DFT results

MACE-MPA-0 (machine-learned potential) run on MnIn (space group No. 123) (remark: without LO-TO splitting) finished: highest Γ-point phonon frequency = 178 1/cm
PBEsol run on SrCaHf3O8 (space group No. 8) (remark: doubtful) finished: directionally averaged hole effective mass (harmonic mean) = 2.435 m_e
r2SCAN+D3(BJ)-ATM run on ZnSc2SeS3 (space group No. 8) finished: effective mass of electrons = 1.63 m_e
r²SCAN run on ZnTe (space group No. 156) finished: minimum optical phonon frequency ω_min at the Γ point (imaginary modes negative) = 17.70 1/cm, direction-averaged optical dielectric constant = 7.816, n_avg (long-wavelength limit, mean over directions) = 2.796 [experiment: ZnTe (cubic, F-43m): electronic permittivity 7.3 (300 K); ZnTe (cubic, point group -43m, F-43m): refractive index 2.93 (single crystal, at 690 nm)]
HSE06 run on D022 VAl3 (space group No. 139), sheared by +6.75% between the [100] and [001] axes finished: calculated E_gap = 0.00 eV
GAM run on Mo4CoSi (space group No. 97) finished: DOS within ~0.2 eV of EF = 0.980 states/eV per atom
PBEsol run on Ti2MoAu (space group No. 225) (remark: doubtful: the average over energy may be far from the value at the Fermi level itself, and can even change the other way) finished: DOS within ~0.2 eV of EF = 0.955 states/eV per atom
PET-OMAD-S (machine-learned potential) run on ilmenite-type MgSnO3 (space group R-3) finished: bulk modulus B0 = 148 GPa
r²SCAN run on CoSnSi (space group No. 11) finished: electron-phonon resistivity at 300 K = 26.8 μΩ·cm
LDA run on ordered Ga0.5Al0.5N (space group No. 59), under biaxial strain of -1% in the (100) plane finished: calculated minimum direct energy gap = 2.260 eV
PET-OMat-S (machine-learned potential) run on YNiBi (space group No. 194) finished: elastic stiffness coefficient c44 = 40.43 GPa, Poisson's ratio νH in the Hill approximation = 0.370, longitudinal acoustic velocity (polycrystalline average) = 3.456 km/s, speed of sound (shear waves, polycrystal) = 1.569 km/s, ΘD (elastic) = 186.9 K
HISS run on AgInTe2 (space group I-42d), at 1.5 GPa finished: calculated E_gap = 1.47 eV [experiment: AgInTe2 (I-42d) at ambient pressure: band gap 0.95 eV (photoconductivity)]
PBEsol run on Ta2TiB6 (space group P6/mmm) finished: electron-phonon resistivity at 300 K = 5.6 μΩ·cm
HSE12s run on YAgNiB2C (space group No. 119) finished: DOS within ~0.2 eV of EF = 0.351 states/eV per atom
EV93 run on ScLiS2 (space group No. 160) finished: calculated E_gap = 2.01 eV
r2SCAN+rVV10 run on ordered ZrS1.5Se0.5 (space group No. 6) (remark: without LO-TO splitting) finished: highest Γ-point phonon frequency = 323 1/cm